DFT results

formula; space group; case; measured; method; remark; result
YRh4Ga6; P-6m2, hexagonal; Pt_{Rh} defect (9-fold site), 1/12 substitution; -; SCAN+rVV10; doubtful: it includes the strain energy of another functional's geometry; substitutional energy -0.6 eV
chalcopyrite CdSnAs2; -; Mo_{Cd} defect, 1/8 substitution; -; HSE03; -; calculated ε(lowest unoccupied) − ε(highest occupied) 0.033 eV
MnPd3Au2Ni6; Pmm2, orthorhombic; -; -; r2SCAN; -; net spin moment 0.7 μB per atom
Pt2Co3NiCu6; Cm, monoclinic; -; -; MACE-MPA-0 (machine-learned potential); -; average volume per atom 12 A^3/atom
(0 0 1) Mg2GeO4 surface; Fddd, orthorhombic; 13.5-Å-thick slab; -; r²SCAN+D3(BJ)-ATM; -; CBM depth below vacuum 3.4 eV
Ca2MgHg3O6; C2/m, monoclinic; -; -; MACE-MPA-0+D3(BJ) (machine-learned potential); -; "shear sound speed (polycrystalline) 1.695 km s⁻¹; θD from elastic constants 226.4 K"
ScNi2Al2; P4/nmm, tetragonal; Ta_{Sc} defect, 1/8 substitution; -; HISS; -; mean density of states in a window of roughly ±0.4 eV centred on EF 0.440 states/eV per atom
(1 0 0) PtAl3 surface; Pnma, orthorhombic; 10.2-Å-thick slab; -; AM05; -; WF 4.2 eV
FeNi5B6; Amm2, orthorhombic; Fe_{Ni}^0 defect (site 2 of 3), 36-site supercell; -; r2SCAN; -; "mean radial displacement of the defect's first coordination shell (positive outward) -0.011 Å; maximum host-atom displacement Δr_max 0.025 Å"
Y8C3NS4; R-3m, rhombohedral; V_{S}^0 defect (site 1 of 2), 32-site supercell; -; PBEsol; -; mean density of states in a window of roughly ±0.4 eV centred on EF 0.234 states/eV per atom
Ti2SbS; R3m, rhombohedral; -; -; PBEsol; -; mean density of states in a window of roughly ±0.4 eV centred on EF 0.643 states/eV per atom
(11-20) ZnSe surface; R3m, rhombohedral; 4.0-Å-thick slab; ZnSe (F-43m): electron affinity = 4.09 eV (300 K); HSE06; -; CBM depth below vacuum 3.0 eV
(10-10) Y3Ni2AuIn3 surface; P-62m, hexagonal; 13.0-Å-thick slab; -; r2SCAN; doubtful; mean density of states in a window of roughly ±0.2 eV centred on EF 0.692 states/eV per atom
KGeF2Cl; P2_1/m, monoclinic; -; -; r2SCAN; -; formation energy -2.2 eV/atom
AlNbO4; F-43m, cubic; N_{O} defect, 1/16 substitution; -; r2SCAN; -; net spin magnetic moment per cell 1 μB
RuB2; -; (110) slab, roughly 7 Å in thickness, outermost B sites occupied by Al; -; PBEsol; -; WF 3.8 eV
BeGaAlSe4; I-4, tetragonal; Pb_{Al} defect, 1/8 substitution; -; vdW-DF-cx; doubtful: it includes the strain energy of another functional's geometry; substitutional energy 2.4 eV
HfCo6Zn5; Cmmm; (010) surface, 12.2 Å film; -; PBEsol; -; surface formation energy 2.1 J m-2
Ba3SiO; Imma, orthorhombic; N_{Si} defect, 1/6 substitution; undoped Ba3SiO (orthorhombic inverse perovskite, Pnma): band gap = 0.62 eV (ceramic, 300 K, diffuse reflectance); r2SCAN; -; "calculated largest energy gap near the Fermi level 0.532 eV; calculated ε(lowest unoccupied) − ε(highest occupied) 0.000 eV"
Be17Zr2; R-3m; Ti substituting for Zr, 1 in 4; -; PBEsol; -; substitutional energy 0.5 eV
EuBi2O4Cl; P4/mmm, tetragonal; V_{Eu}^0 defect, vs. pure elements, 32 atoms/cell; -; PBEsol; -; formation enthalpy 11.5 eV
Sr3SeTe2; C2/m; P substituting for Se, 1 in 5; -; WC; doubtful: it includes the strain energy of another functional's geometry; substitutional energy 3.2 eV
CsScTl2Cl6; R3, rhombohedral; -; -; LDA; -; "calculated largest energy gap near the Fermi level 3.377 eV; calculated ε(lowest unoccupied) − ε(highest occupied) 3.377 eV"
Ni2ZrGe2; I4/mmm, tetragonal; -; -; PET-OMat-S (machine-learned potential); -; "elastic modulus C44 62.19 GPa; Poisson's ratio (Voigt–Reuss–Hill average) 0.361; longitudinal wave speed cL in a polycrystal 5.228 km s⁻¹; shear sound speed (polycrystalline) 2.441 km s⁻¹; θD from elastic constants 332.4 K"